Within HSE, CdHg2SeTe2(010) surface (Cmc2_1, No. 36) (7.8 Å thick layer) is found to have a calculated lowest direct band-gap energy E_dir of 1.584 eV.
Experimentally, KTaO3 (Pm-3m) has a smallest direct gap of 4.35 eV (single crystal, spectroscopic ellipsometry). Within HSE, KTaO3 (R-3, No. 148) is found to have a calculated lowest direct band-gap energy E_dir of 6.339 eV.